When CaMnF₄ (I4/mcm, #140) (+1.2% biaxial strain in the (001) plane) is calculated with DFT (r2SCAN), the total magnetic moment per atom is 0.83 Bohr magnetons per atom. We ran optB88-vdW on Pb6HgZnTe8 (P2/m) and found that its hole eff. mass (directional harmonic avg.) is 0.376 m_0. We ran WC on Sr₂HfPbO₆ (P4/mmm, #123) (remark: doubtful: it includes the strain energy of another functional's geometry) and found that its formation energy is -2.53 eV/atom. We ran DFT (PBE) on PbCdSSe (R3m, #160) and found that its formation energy is -0.51 eV/atom. We ran DFT (PBE) on Cs₆OBr₄ (R3̄c, #167) (-1.6% biaxial strain in the (0001) plane) and found that its lattice strain Δd/d0 of the (0001) planes is 0.817 %. We ran DFT (r2SCAN) on B33 HfPt (Cmcm, #63) and found that its density of states N(E) averaged over approximately EF ± 0.2 eV is 0.428 states/eV per atom, its average Fermi velocity is 4.473 10⁵ m/s and its melting point is 2238 K. When an isolated sheet of Mn₂AsPO₆ is calculated with HSE03 (remark: not the ground state; doubtful), the ionisation energy is 5.88 eV. When Pb₂Sn₂Se₃Te₃ (Cm, #8) is calculated with rVV10, the formation energy is -0.26 eV/atom. When SnZr₂MoS₈ (P3m1, #156) is calculated with optB88-vdW, the density of states N(E) averaged over approximately EF ± 0.4 eV is 0.273 states/eV per atom. We ran HSE06@PBE on Ga6AsN5 (P31m) (-1.2% biaxial strain in the (0001) plane) and found that its calculated VBM–CBM gap is 2.11 eV. We ran optB88-vdW on RuAl₂ (I4/mmm, #139) (+0.5% biaxial strain in the (001) plane) and found that its average volume per atom is 14.4 A^3/atom. We ran r2SCAN+D3(BJ) on SnSSe (Cm, #8) (-1% biaxial strain in the (001) plane) and found that its d_max from S to its first coordination shell is 2.610 angstrom and its lattice strain Δd/d0 of the (001) planes is 0.649 %. When ZnS (F-43m) is measured, the volume is 19.09 Å³/atom (diffraction). We ran Stillinger-Weber (force field) on zinc-blende ZnS and found that its average volume per atom is 19.7 A^3/atom. We ran DFT (PBE) on Fe₇NiB₄ (Amm2, #38) and found that its average volume per atom is 9.0 A^3/atom. When Ba₂TiSnO₆ (P4mm, #99) (-1% biaxial strain in the (001) plane) is calculated with DFT (PBE), the electron effective mass m* is 0.54 m_0. We ran SevenNet-0 (machine-learned potential) on Au₂Cu₂In₃Sn (Pmm2, #25) and found that its average volume per atom is 20.2 A^3/atom. When ScTi3C4 (Cmmm) is calculated with AM05+U, the density of states N(E) averaged over approximately EF ± 0.2 eV is 0.265 states/eV per atom. We ran DFT (PBE) on BaAl₂TiO₆ (R32, #155) and found that its volumetric mass density is 4.975 g/cc, its mean nearest-neighbour distance is 1.937 angstrom, its lattice parameter along the a axis is 5.348 angstrom, its length of lattice vector c is 13.54 angstrom and its average of the 3 shortest interatomic distances from the Ti site is 1.907 angstrom. Experiment gives unstrained CsSnCl1.5Br1.5 (alloy, Pm-3m) a band gap of 2.26 eV (diffuse reflectance). We ran hybrid DFT (HSE06) on Cs₂Sn₂Cl₃Br₃ (Pmm2, #25) (+2.4% biaxial strain in the (001) plane) and found that its calculated smallest valence-to-conduction band gap at the same k-point is 1.584 eV. We ran PBE+D3(BJ) on Al₃B₅N₈ (Pm, #6) (at 2 GPa) and found that its lattice parameter along the a axis is 4.731 angstrom, its b-axis lattice constant is 2.661 angstrom, its length of lattice vector c is 11.73 angstrom, its volumetric mass density is 2.779 g/cc, its mean nearest-neighbour distance is 1.525 angstrom and its min. N–1NN distance is 1.379 angstrom. When LiLu₄AlS₈ (F4̄3m, #216) is calculated with HSE06@PBE, the calculated VBM–CBM gap is 2.21 eV. When RbAu₃Se₂ (P3̄m1, #164) is calculated with vdW-DF-cx (remark: doubtful: it relaxed to a cell whose proportions differ from the given one's by over 8%), the compression modulus is 26 GPa. We ran DFT (r2SCAN) on spinel MgTi₂O₄ and found that its total magnetic moment per atom is 0.27 Bohr magnetons per atom. When PtNiGeSi (P2₁/m, #11) (+3% uniaxial strain along [100]) is calculated with DFT (PBE), the d_max from Ge to its first coordination shell is 2.626 angstrom and the average lateral strain is -1.077 %. When Ca4Fe6WO16 (Fmm2) is calculated with PBE+U, the formation energy is -2.25 eV/atom. We ran DFT (r2SCAN) on an isolated sheet of WSSe (-1.6% biaxial strain in its plane) (remark: doubtful) and found that its electron affinity χ is 3.97 eV. We ran MACE-MPA-0 (machine-learned potential) on gold monosulfide (P6₃mc, #186) and found that its compression modulus is 58 GPa. We ran MACE-MPA-0 (machine-learned potential) on KCdI₃ (Pm3̄m, #221) and found that its average volume per atom is 43.0 A^3/atom. We ran DFT (PBE) on La₂FeAlO₆ (P4/mmm, #123) and found that its density of states N(E) averaged over approximately EF ± 0.2 eV is 0.261 states/eV per atom, its spin polarisation near the Fermi level is -57.66 % and its maximum atom-resolved spin moment is 2.204 Bohr magnetons. As measured, GeZrO4 (I41/a) has a volume of 10.41 Å³/atom (diffraction). When GeZrO4 (Cmmm) is calculated with SevenNet-0 (machine-learned potential), the average volume per atom is 11.5 A^3/atom. When InGa₃Se₂S₂ (P3m1, #156) (+1% uniaxial strain along [11-20]) is calculated with PBE+D3(BJ), the average volume per atom is 24.4 A^3/atom. We ran DFT (r2SCAN) on Ag₃Cu₃Sn₂ (Pm, #6) and found that its density of states N(E) averaged over approximately EF ± 0.2 eV is 0.230 states/eV per atom.